Compound	Symmetry	System	Functional	Remark	Result	observed
PtLiAu2	P2/m	-	MACE-MPA-0 (machine-learned potential)	-	bulk modulus K 114 GPa	-
Br2N2VY	No. 160	P = 1 GPa	PBE+D3(BJ)	-	volume 18 Å^3/atom	-
Fe3NRh	No. 221	(111) in-plane biaxial strain of +0.8%	r2SCAN	doubtful	elastic strain energy -0.315 meV atom⁻¹; avg. in-plane stress (+ = tension) -0.700 GPa	-
SSeSn	-	freestanding sheet	revPBE	-	calculated direct band gap 0.591 eV	-
Se5TaV	No. 107	P = 6 GPa	PBE	-	volume 25 Å^3/atom	-
cubic perovskite O3PbTi	-	starting from the Pm-3m structure	PBEsol	without LO-TO splitting	ω_max(Γ) 487 1/cm	O3PbTi (tetragonal, P4mm): highest zone-centre phonon = 794 cm⁻¹ (single crystal, A1(LO3) mode, Raman)
Ga2GdPd3	No. 191	-	PBE+U	-	magnetization M 1.2 μB/atom	-
GaIn3SSe3	-	freestanding sheet, ε_biax = +1.2% in plane	LDA	doubtful	distance from sulfur to the closest atom in its first coordination shell 2.332 Å	-
cubic BaO3Pb	-	-	PBE	-	VRH shear modulus G 63.45 GPa; modulus of elasticity (Hill average) 154.9 GPa; elastic constant C11 196.2 GPa; elastic constant C12 40.43 GPa; elastic constant C44 55.30 GPa; Poisson's ratio (Voigt–Reuss–Hill average) 0.221	-
CNbTa	No. 156	P3m1 configuration, 50% heteroatomic pairs	PBE	-	volume 14 Å^3/atom	-
SrPtZnGa	R3m	-	r2SCAN	doubtful: it includes the strain energy of another functional's geometry	formation energy -0.7 eV atom⁻¹	-
hexagonal CdSe	-	-	PBE+D3(BJ)	-	frequency of the lowest Γ-point optical mode (negative values denote imaginary frequencies) 26.03 1/cm	-
HfTi3O8	Cm	+3.6% shear strain between [001] and [010]	PBEsol	-	elastic strain energy 2.374 meV atom⁻¹; shear stress 1.701 GPa	-
KLiBi2O6	R32	-	PBE	doubtful: the gap is so narrow that the bands may be crossed or inverted	calculated direct band gap 0.136 eV	-
FeMoNi	No. 156	-	PET-OMat-S (machine-learned potential)	-	formation energy 0.2 eV atom⁻¹	-
Ge3HfO8	Immm	+0.75% uniaxial strain along [010]	PBE	-	average electron effective mass 0.23 m_e	-
CoPd	No. 221	-	PBEsol	-	density of states within about 0.2 eV of the Fermi energy 1.635 states/eV per atom; mean magnitude of the group velocity on the Fermi surface 2.394 10⁵ m/s; spin polarization near EF -88.18 %; maximum local spin moment 2.025 Bohr magnetons; total energy with respect to the P-6m2 structure 103.9 meV atom⁻¹	CoPd (alloy, Fm-3m): ordered moment = 2 μB (for Co, neutron diffuse scattering)
Ag2Cu3InSn2	Pm	at 4.5 GPa	PET-OMAD-S (machine-learned potential)	-	volume 17 Å^3/atom	-
YAlO3	R-3	+0.5% biaxial strain in the (0001) plane	PBEsol	-	strain component in the direction normal to (0001) -0.372 %	-
Bi2S3	-	freestanding sheet, ε_biax = +1% in plane	PBEsol	-	calculated direct band gap 1.450 eV	-
Mg4SnSeTe4	R3m	-	PBEsol	-	formation energy -0.8 eV atom⁻¹	-
PtSe4Zr	No. 10	P = 1 GPa	rev-vdW-DF2	-	density of states within about 0.2 eV of the Fermi energy 0.111 states/eV per atom	-
AgInMnPd	No. 216	-	PBEsol	-	a-axis length 6.396 Å; calculated density 9.749 g/cm^3; average nearest-neighbor distance 2.770 Å	-
Ba2HfO6Pb	No. 123	(001) in-plane biaxial strain of -0.75%	PET-OMAD-S (machine-learned potential)	-	volume 15 Å^3/atom	-
BaCaTi2O6	P4mm	+1% biaxial strain in the (001) plane	PBE	-	elastic strain energy 1.282 meV atom⁻¹; avg. in-plane stress (+ = tension) 1.614 GPa	-
As5In7PSb	No. 160	-	GFN1-xTB (tight binding)	without LO-TO splitting	ω_max(Γ) 333 1/cm	-
GaLuO3	No. 8	-	PBE	doubtful: the cells may differ in a second way, such as a distortion that only some of them made, so their differences needn't come from the stated change	harmonic average of the effective mass of holes over crystal directions 2.872 m_e	-
AlCoIrTa	No. 99	-	PBEsol	-	elastic constant C13 182.7 GPa; elastic constant C33 358.9 GPa; elastic constant C44 137.7 GPa; isotropically averaged Drude plasma energy 5.396 eV; ab-plane unscreened plasma frequency 5.243 eV; Drude ħω_p (c-axis component) 5.688 eV	-
Sb4SeTe5	Cm	-	r2SCAN	doubtful: it includes the strain energy of another functional's geometry	formation energy -0.1 eV atom⁻¹	-
GeN4Si2	No. 11	(001) in-plane biaxial strain of +1%	GFN1-xTB (tight binding)	-	elastic strain energy 2.165 meV atom⁻¹; avg. in-plane stress (+ = tension) 2.960 GPa	-
NTa	No. 189	(0001) in-plane biaxial strain of -1.5%	r2SCAN	-	density of states within about 0.2 eV of the Fermi energy 0.081 states/eV per atom	-
Al2InN6Sc2Y	No. 5	uniaxial strain ε = +0.8% along [010]	rSCAN	-	calculated direct band gap 2.402 eV	-